According to r²SCAN, Cu3AsS4 in P-43m has a formation energy from the elements of -0.29 eV/atom. In the lab, Cu3AsS4 (Pmn21) shows a formation enthalpy of -172.2 kJ/mol (powder, 298 K, EMF).
At the GGA-PBEsol level, Zr8NiPtAlGa in P422 (1 + 1 superlattice) shows a volume of 19.4 Å^3/atom.